DFT results

We ran HSE on Ti2GaN (space group P6_3/mmc) and found that its calculated energy band gap is 0.0 eV.
We ran r²SCAN on ScGaAl2N4 (space group Cm) (-3% uniaxial deformation along [001], cell otherwise fixed) and found that its calculated energy band gap is 3.7 eV.
Measurements on unstrained CuSiO3 (dehydrated dioptase, R-3) find a band gap of 3.52 eV (powder, 300 K, UV-VIS reflectance). When CuSiO3 (space group Pmma) (+3% uniaxial strain along [010]) is calculated with HSE06+D3(BJ) (remark: not the ground state), the calculated energy band gap is 3.9 eV.
When Mg4ZnSe5 (space group R3m) is calculated with HSE, the calculated energy band gap is 3.0 eV.
When ScGa2N3 (space group Immm) (on the lattice of ScIn2N3) is calculated with TM (remark: doubtful: the cell isn't fully relaxed), the calculated energy band gap is 0.3 eV.
When Rh3Ag2Sb (space group P-3m1) is calculated with r²SCAN-L, the calculated energy band gap is 0.0 eV.
We ran HSE on MnAuGa (space group P6_3/mmc) and found that its calculated energy band gap is 0.0 eV.
We ran WC on half-Heusler NbRhSn (+1.5% [111] uniaxial strain) and found that its calculated energy band gap is 0.6 eV.
We ran HSE on Ti5Ga (space group Cmmm) (+2% [001] uniaxial strain) and found that its calculated energy band gap is 0.0 eV.
We ran GGA-PBEsol on Zn4GaSi (space group Pmmm) (in the unit cell of Zn4GaAl) and found that its calculated energy band gap is 0.0 eV.
When NaGdSe2 (space group R-3m) is calculated with r²SCAN50, the calculated energy band gap is 4.7 eV.
In the lab, K3Sb (P63/mmc) shows a band gap of 1.1 eV (hexagonal, n-type photocathode). We ran HSE on hexagonal K3Sb and found that its calculated energy band gap is 1.0 eV.
In experiments on unstrained ZnTe (F-43m), the band gap is 2.39 eV (2 K). We ran HSE on zincblende ZnTe (shear strain of +1.5% between the [110] and [001] directions) and found that its calculated energy band gap is 2.2 eV.
When CsKSn2O3 (space group C2) (on the lattice of CsKPb2O3) is calculated with RS-DDH, the calculated energy band gap is 2.8 eV.
As measured, AgInO2 (R-3m) has a band gap of 2.1 eV (3-layer polytype, powder, diffuse reflectance). We ran r²SCANh on delafossite AgInO2 (space group R-3m) and found that its calculated energy band gap is 1.5 eV.
When HfSn2Se6 (space group R-3) is calculated with HSE06+D3(BJ), the calculated energy band gap is 0.7 eV.
We ran HSE on Ba2Ga3Si3In2 (space group C2) and found that its calculated energy band gap is 0.0 eV.
We ran HSE on VCo2Zn (space group P4/mmm) (shear strain of +4.5% between the [110] and [001] directions) and found that its calculated energy band gap is 0.0 eV.
We ran HSE on Sr2Ag2AsPO8 (space group Amm2) and found that its calculated energy band gap is 3.4 eV.
When Rb2AsOF5 (space group I4mm) (under biaxial strain of +1% in the (110) plane, other dimensions fixed) is calculated with HISS, the calculated energy band gap is 6.5 eV.
When Li2SnGeSe3S (space group Cm) ((100) in-plane biaxial strain of +0.8%) is calculated with HSE, the calculated energy band gap is 2.2 eV.
We ran r²SCAN on Cd6Te5S (space group I222) and found that its calculated energy band gap is 0.6 eV.
When low-pressure Mg3BN3 (under biaxial strain of +1.5% in the (0001) plane, other dimensions fixed) is calculated with HSE, the calculated energy band gap is 2.5 eV.
When SrSnN (space group P4/nmm) is calculated with HSE12s, the calculated energy band gap is 0.0 eV.
When InAl3P4 (space group P-4m2) (at 1 GPa) is calculated with PBE0-1/3, the calculated energy band gap is 3.3 eV.
When HfSn2PtS8 (space group C2/m) (-1.5% biaxial strain in the (100) plane) is calculated with GGA-PBEsol, the calculated energy band gap is 0.6 eV.
As measured, CdS (wurtzite, P63mc) has a band gap of 2.42 eV (at Γ). We ran HSE on CdS (space group R3m) and found that its calculated energy band gap is 2.2 eV.
We ran HSE on MgB2SeS3 (space group Cm) ((100) in-plane biaxial strain of +2.25%) and found that its calculated energy band gap is 2.8 eV.
We ran GGA-PBEsol on GaAl4As4Bi (space group I-4m2) and found that its calculated energy band gap is 0.4 eV.
We ran LC-ωPBE on Al2PSb (space group R3m) (+2.4% biaxial strain in the (0001) plane, other dimensions held) and found that its calculated energy band gap is 5.4 eV.
When ScPt5Si (space group P4/mmm) is calculated with GGA-PBEsol, the calculated energy band gap is 0.0 eV.
When Cu2CdHfSe2Te2 (space group Fmm2) is calculated with HISS, the calculated energy band gap is 1.9 eV.